Simulation summary

When BePbSn2Te4 [P2/m] is calculated with PET-OMAD-S (machine-learned potential) (remark: without LO-TO splitting), the highest zone-center phonon is 177 cm⁻¹.
We ran r²SCAN+rVV10 on Ti2Se3Te [P-6m2, no. 187] (remark: without LO-TO splitting) and found that its highest zone-center phonon is 306 cm⁻¹.
When γ-TiCu [P4/nmm] (-1.5% biaxial strain in the (110) plane) is calculated with GGA-PBEsol (remark: without LO-TO splitting), the highest zone-center phonon is 321 cm⁻¹.
We ran PET-OMAD-S (machine-learned potential) on Sc5YN6 [P2/m] (remark: without LO-TO splitting) and found that its highest zone-center phonon is 657 cm⁻¹.
We ran PBEsol0 on BaZrSb2O8 [P-3m1, no. 164] (remark: without LO-TO splitting) and found that its highest zone-center phonon is 958 cm⁻¹.
We ran GGA-PBEsol on Al2PSb [P3m1, no. 156] (+1% equibiaxial strain in (0001)) (remark: without LO-TO splitting) and found that its highest zone-center phonon is 408 cm⁻¹.
When Ba2RuZnN [P4/mmm] is calculated with r2SCAN meta-GGA (remark: without LO-TO splitting), the highest zone-center phonon is 647 cm⁻¹.
We ran CHGNet 0.3.0 (machine-learned potential) on VIrSb [F-43m, no. 216] (P = 2.5 GPa) (remark: without LO-TO splitting) and found that its highest zone-center phonon is 133 cm⁻¹.
When Mo2Ru3Al2Rh [Amm2] is calculated with GGA-PBEsol (remark: without LO-TO splitting), the highest zone-center phonon is 397 cm⁻¹.
When ZrNiAuAl [P-6m2, no. 187] is calculated with GGA-PBEsol (remark: without LO-TO splitting), the highest zone-center phonon is 327 cm⁻¹.
We ran r2SCAN meta-GGA on cadmium monoxide (CdO) [R3m, no. 160] (uniaxially strained by +1% along [0001]) (remark: without LO-TO splitting) and found that its highest zone-center phonon is 464 cm⁻¹. In experiments on unstrained CdO (rocksalt, Fm-3m), the highest zone-centre phonon is 262 cm⁻¹ (infrared measurements).
When IrAsTe [Pmn21, no. 31] (-2% equibiaxial strain in (100)) is calculated with SevenNet-0 (machine-learned potential) (remark: without LO-TO splitting), the highest zone-center phonon is 215 cm⁻¹.
We ran HSE06 hybrid DFT on NbRuPd [P63/mmc] (remark: without LO-TO splitting) and found that its highest zone-center phonon is 242 cm⁻¹.
When titanium(IV) selenide (TiSe2) [P63mc, no. 186] (+1.6% equibiaxial strain in (0001)) is calculated with rVV10 (remark: without LO-TO splitting), the highest zone-center phonon is 280 cm⁻¹.
When Co8SnGe [C2/m, no. 12] is calculated with GGA-PBEsol (remark: without LO-TO splitting), the highest zone-center phonon is 332 cm⁻¹.
When reidite (zirconium(IV) silicate) [I41/a, no. 88] (P = 10 GPa) is calculated with GGA-PBEsol (remark: without LO-TO splitting), the highest zone-center phonon is 912 cm⁻¹. Experiment gives ZrSiO4 (I41/a) at ambient pressure a highest zone-centre phonon of 887 cm⁻¹ (298 K, Raman).
We ran PET-MAD-S 1.6 (machine-learned potential) on RbAlTe2 [I4/mcm, no. 140] (remark: without LO-TO splitting) and found that its highest zone-center phonon is 347 cm⁻¹.
When Cs6Te2SeS [P3, no. 143] is calculated with GGA-PBEsol (remark: without LO-TO splitting), the highest zone-center phonon is 362 cm⁻¹.
We ran r2SCAN meta-GGA on Al2PAs [P3m1, no. 156] (-2.4% equibiaxial strain in (0001)) (remark: without LO-TO splitting) and found that its highest zone-center phonon is 440 cm⁻¹.
When In4GaAsSb4 [Imm2, no. 44] (P = 1.5 GPa) is calculated with r2SCAN meta-GGA (remark: without LO-TO splitting), the highest zone-center phonon is 215 cm⁻¹.
When lanthanum(III) phosphate (LaPO4) [I41/a, no. 88] (fixed LaAsO4 cell) is calculated with r2SCAN meta-GGA (remark: without LO-TO splitting), the highest zone-center phonon is 950 cm⁻¹. Measurements on unstrained LaPO4 (P21/c) find a highest zone-centre phonon of 1092 cm⁻¹ (powder, 295 K, infrared absorption).
We ran r²SCAN+D3(BJ) on Ti4S5Te3 [P3m1, no. 156] (uniaxially strained by -1.2% along [11-20]) (remark: without LO-TO splitting) and found that its highest zone-center phonon is 377 cm⁻¹.
When Cs2HgI [Cmcm, no. 63] is calculated with r2SCAN meta-GGA (remark: without LO-TO splitting), the highest zone-center phonon is 70 cm⁻¹.
We ran r2SCAN meta-GGA on SrPb5Te6 [C2/m, no. 12] (remark: without LO-TO splitting) and found that its highest zone-center phonon is 123 cm⁻¹.